## K$_2$AgInP$_2$ (space group Ibam)
r2SCAN+rVV10 results
average volume per atom: 26.9 Å³/atom

## TlGaO$_3$ (space group P6$_3$/mmc)
r2SCAN results
average volume per atom: 12.3 Å³/atom

## HgPd2Se3 (space group P-3m1)
r2SCAN+rVV10 results
average volume per atom: 20.7 Å³/atom

## ZrNiBe$_4$ (space group P$\bar{6}$m2)
PBEsol results
average volume per atom: 10.7 Å³/atom

## barium titanate (BaTiO$_3$) (space group I$\bar{4}$3m)
r2SCAN results
average volume per atom: 13.0 Å³/atom
experiment: BaTiO3 (R3m): volume = 12.84 Å³/atom (diffraction)

## NbH3As2O9 (space group Cc)
r2SCAN results
average volume per atom: 11.7 Å³/atom

## cadmium oxide (CdO) (space group Fm$\bar{3}$m)
HSE06 results
average volume per atom: 13.0 Å³/atom
experiment: volume = 12.95 Å³/atom (diffraction)

## Li$_6$BaPd (space group Imm2), spin-unpolarized
r2SCAN results
average volume per atom: 24.9 Å³/atom

## HoMgSn (space group I4/mmm)
r2SCAN results
average volume per atom: 25.1 Å³/atom

## Zr$_2$ZnGa$_3$Al$_2$ (space group I4mm)
PBEsol results
average volume per atom: 16.7 Å³/atom

## Ca$_3$Cu$_2$O$_4$Cl$_2$ (space group I4/mmm)
optB86b-vdW results
average volume per atom: 14.2 Å³/atom

## MoTeO$_6$ (space group Pc)
r2SCAN results
average volume per atom: 12.1 Å³/atom

## Li2CN2 (space group I4/mmm)
r2SCAN results
average volume per atom: 9.5 Å³/atom

## Li2O2 (space group Pnma)
r2SCAN results
average volume per atom: 8.1 Å³/atom
experiment: Li2O2 (P63/mmc): volume = 8.37 Å³/atom (diffraction)

## KLi$_3$Se$_2$ (space group C2/m)
PBEsol results
average volume per atom: 21.8 Å³/atom

## LiCuPdO$_2$ (space group Cmcm)
r2SCAN results
average volume per atom: 10.1 Å³/atom

## NaBi(CO$_3$)$_2$ (space group C2/c)
HSE06 results
average volume per atom: 13.0 Å³/atom

## thallium perrhenate (TlReO$_4$) (space group P2$_1$)
r2SCAN results
average volume per atom: 19.1 Å³/atom
experiment: TlReO4 (P21/c): volume = 18.22 Å³/atom (diffraction)

## ScRhSb (space group Pnma)
r2SCAN results
average volume per atom: 19.2 Å³/atom

## PbBi$_2$S$_4$ (space group R$\bar{3}$m)
PBEsol results
average volume per atom: 25.7 Å³/atom
experiment: PbBi2S4 (Pnma): volume = 24.86 Å³/atom (diffraction)

## RbTlSb$_2$Te$_4$ (space group C2)
r2SCAN+rVV10 results
average volume per atom: 39.2 Å³/atom

## WOBr3 (space group C2/m)
r2SCAN results
average volume per atom: 27.0 Å³/atom

## LiMgTl2 (space group Fm-3m)
PBEsol results
average volume per atom: 22.2 Å³/atom

## Li2BeSe2 (space group I-42d)
r2SCAN+rVV10 results
average volume per atom: 16.7 Å³/atom

## LiSbS$_2$ (space group Cc)
HSE06 results
average volume per atom: 22.1 Å³/atom

## Tl$_3$O$_2$ (space group P$\bar{3}$m1)
r2SCAN+rVV10 results
average volume per atom: 20.0 Å³/atom

## KZnPS$_4$ (space group I$\bar{4}$)
r2SCAN+rVV10 results
average volume per atom: 23.5 Å³/atom

## KAgMg$_2$F$_6$ (space group I$\bar{4}$2m)
r2SCAN results
average volume per atom: 12.2 Å³/atom

## Hf3ZrO4Se4 (space group R3)
r2SCAN results
average volume per atom: 16.4 Å³/atom

## Ba(BH$_4$)Br (space group R3m)
r2SCAN+rVV10 results
average volume per atom: 15.4 Å³/atom

## Na$_2$AgAsCl$_6$ (space group R3)
r2SCAN+rVV10 results
average volume per atom: 23.7 Å³/atom

## Cs$_2$RbHgH$_4$F (space group I4/mcm)
r2SCAN+rVV10 results
average volume per atom: 22.0 Å³/atom